DFT results

As measured, HgTe (F-43m) at ambient pressure has a volume of 33.50 Å³/atom (diffraction). rock-salt HgTe (at 0.5 GPa) was studied in r²SCAN, where its V/N equals 28 Å3/atom. MnFePd$_6$ [Fm-3m, No. 225] was studied in SevenNet-l3i5 (machine-learned potential), where its bulk modulus K equals 170 GPa.